| crystal | space group | method | result | measured |
|---|---|---|---|---|
| tetragonal ordered BaMg$_{0.5}$Zn$_{1.5}$Ge$_2$ | P-4m2, tetragonal | r2SCAN | number of 4p electrons per germanium atom in filled states 3.8; occupied Ge 4p band center relative to the Fermi level -2.27 eV | - |
| hexagonal ScGaAl | P6$_3$/mmc, hexagonal | r2SCAN | modulus of elasticity in shear 69.9 GPa; modulus of elasticity 167 GPa; Poisson coefficient 0.20; ρ 4.44 g/cm³; bulk modulus B 89.5 GPa; A^U 0.33 | - |
| LaPd2Pt3 | P6/mmm | r2SCAN | formation enthalpy -0.78 eV atom⁻¹ | - |
| tetragonal TaMnFe$_2$C | P4/mmm, tetragonal | r2SCAN | formation enthalpy 0.05 eV atom⁻¹ | - |
| tetragonal AgSbOSe | P4/nmm, tetragonal | r2SCAN | energy above hull (E$_{hull}$) 121 meV/atom; E$_{coh}$ 3.27 eV atom⁻¹; ρ 7.45 g/cm³; formation energy E$_f$ calculated with spin–orbit coupling (SOC) -0.567 eV atom⁻¹ | - |
| monoclinic Ni$_3$GeSe$_2$S$_2$ | C2, monoclinic | r2SCAN | Ni–S nearest-neighbor distance 2.19 Å; Ge–S nearest-neighbor distance 2.29 Å; Ni–Se nearest-neighbor distance 2.37 Å | - |
| monoclinic Cs$_6$AuI$_2$Br$_3$ | C2/m, monoclinic | HSE06 | computed E$_g$ 3.96 eV | - |
| tetragonal Sr$_4$RhAu | P4/mmm, tetragonal | r2SCAN | cell volume per atom 34.3 A^3/atom | - |
| orthorhombic Rb$_2$AgCrS$_4$ | Fddd, orthorhombic | r²SCAN+rVV10 | m*$_h$,a 1.0 m_0 | - |
| Cr(Se2O5)(HSeO3) | Pnma | r²SCAN+U | maximum spin moment within an atomic sphere 2.43 μ_B; average spin splitting in the highest 1 eV of occupied states 0.001 eV; mean spin splitting ⟨ΔE$_s$⟩ of the empty bands (lowest 1 eV) 0.016 eV; min E(other magnetic orders) − min E(altermagnetic orders) 0.4 meV per magnetic atom | - |
| cubic MnNiRuSn | F-43m, cubic | r2SCAN | saturation magnetization 1.01 T; DOS spin polarization at E$_F$ 89 % | MnNiRuSn (alloy, L2_1-type with Ni/Ru disorder on 4c/4d, Fm-3m): saturation moment per atom = 0.4425 μB (3 K, SQUID magnetisation) |
| NpNF | Pmmn | r2SCAN | effective density of states in the valence band at 300 K 4.8e+19 per cm³; VB1–VB2 splitting in the spin channel of the VBM 0.04 eV; energy separation between the spin-up and spin-down valence-band maxima 1.67 eV | - |
| rhombohedral Ba$_2$Au$_{15}$Sn$_2$ | R-3m, rhombohedral | r2SCAN | plasma frequency 3.72 eV; Fermi-surface rms average of v$_F$ 5.78 ×10⁵ m/s; product of electrical resistivity ρ and carrier mean free path λ 22.0 ×10⁻¹⁶ Ω m²; min. plasma freq. 3.07 eV; maximum Drude plasma frequency 4.76 eV; resistivity–mean free path product along the best axis 14.7 ×10⁻¹⁶ Ω m² | - |
| tetragonal Cu$_6$NbVTe$_8$ | P-42m, tetragonal | r²SCAN+rVV10 | hole effective mass in the ab plane 0.52 m_0; hole effective mass along the c axis 0.69 m_0 | - |
| tetragonal Sr$_2$Pt$_4$Zn$_3$Ga | P-4m2, tetragonal | r2SCAN | Fermi-level DOS including spin-orbit effects 0.38 per eV per atom | - |
| orthorhombic Sr$_3$AgSi$_2$ | Pnma, orthorhombic | r2SCAN | resistivity–mean free path product along the worst axis 109 ×10⁻¹⁶ Ω m² | - |